How well do first-principles methods describe Ba2YbRuO6 (Fm-3m)?

### Lattice constant a
| source | value | notes |
|---|---|---|
| GGA-PBEsol | 8.245 Å | calculated |
| lab | 8.275 Å | 100 K, neutron powder diffraction |